Simulation summary

Calculations on Cs₂RbMgCl₅ (Immm) with hybrid DFT (HSE06) yield a calculated E_gap of 5.81 eV.
Calculations on KFe₂S₂ (I4/mmm) with hybrid DFT (HSE06) yield a calculated E_gap of 1.44 eV.
With hybrid DFT (HSE06), we obtain for C₅H₈O₃S (P-1) a calculated E_gap of 5.48 eV.
With hybrid DFT (HSE06), we obtain for Rb₃NaV₂Br₉ (C2/m) a calculated E_gap of 0.83 eV.
Calculations on KBeAs (Pnma) with hybrid DFT (HSE06) yield a calculated E_gap of 2.29 eV.
Calculations on Ba₂RhGa₂ (C2/m) with DFT (r2SCAN) yield a calculated E_gap of 0.00 eV.
With hybrid DFT (HSE06), we obtain for Na₂In₃GaBr₆ (C2/m) a calculated E_gap of 2.13 eV.
Calculations on Ba8AuSb5 (I-4) with r²SCAN+rVV10 yield a calculated E_gap of 0.91 eV.
Calculations on FrAg₃S₂ (P-3m1) with hybrid DFT (HSE06) yield a calculated E_gap of 2.91 eV.
With DFT (r2SCAN), we obtain for Ba₄BiSbO₈ (Cmmm) a calculated E_gap of 2.12 eV.
With DFT (r2SCAN), we obtain for HgTiMoO₆ (P3) a calculated E_gap of 2.10 eV.
Calculations on antifluorite Li₂S with hybrid DFT (HSE06) yield a calculated E_gap of 4.34 eV.
Calculations on Cs₃LiV₂Cl₉ (C2/m) with hybrid DFT (HSE06) yield a calculated E_gap of 0.58 eV.
Calculations on K₂Ni₂US₄ (C2/m) with hybrid DFT (HSE06) yield a calculated E_gap of 1.75 eV.
Calculations on BaMn(SO₄)₂ (R-3) with hybrid DFT (HSE06) yield a calculated E_gap of 6.30 eV.
Calculations on RbFeMo₂O₈ (P-3) with hybrid DFT (HSE06) yield a calculated E_gap of 3.95 eV.
With DFT (r2SCAN), we obtain for Sr3IrZn (Pmmn) a calculated E_gap of 0.00 eV.
With hybrid DFT (HSE06), we obtain for Cu4Hf7S16 (R3m) a calculated E_gap of 1.21 eV.
Calculations on TlBaNpCl6 (P-31c) with r²SCAN+U yield a calculated E_gap of 2.91 eV.
Calculations on RbIBr3 (Pmmn) with hybrid DFT (HSE06) yield a calculated E_gap of 0.00 eV.
With hybrid DFT (HSE06), we obtain for CsRbAs (Pmma) a calculated E_gap of 0.21 eV.
Calculations on Na₅CuO₂Te (P4/mmm) with hybrid DFT (HSE06) yield a calculated E_gap of 2.67 eV.
With DFT (r2SCAN), we obtain for CaFe₅Si₃ (Cmcm) a calculated E_gap of 0.00 eV.
With hybrid DFT (HSE06), we obtain for IrF4 (Cmce) a calculated E_gap of 1.73 eV.
Calculations on Ba2YMnO6 (Fm-3m) with hybrid DFT (HSE06) yield a calculated E_gap of 0.00 eV.
Calculations on Na₂BiPuS₄ (P2/m) with hybrid DFT (HSE06) yield a calculated E_gap of 2.29 eV.
With hybrid DFT (HSE06), we obtain for SrPt₃Ge₂ (P6/mmm) a calculated E_gap of 0.00 eV.
Calculations on Ni₂VTeSe₂ (P2₁/m) with hybrid DFT (HSE06) yield a calculated E_gap of 0.00 eV.
Calculations on half-Heusler ZrIrSb with hybrid DFT (HSE06) yield a calculated E_gap of 2.08 eV. Experimentally, it has an optical gap of 1.9 eV (diffuse reflectance).
Calculations on K3CePa2Te6 (C2/m) with r²SCAN+rVV10 yield a calculated E_gap of 0.00 eV.
With hybrid DFT (HSE06), we obtain for sillenite Bi₁₂ZnO₂₀ a calculated E_gap of 0.00 eV. In the lab, it shows a band gap of 2.69 eV.
With hybrid DFT (HSE06), we obtain for FeCo₂Pt₅ (Pbam) a calculated E_gap of 0.00 eV.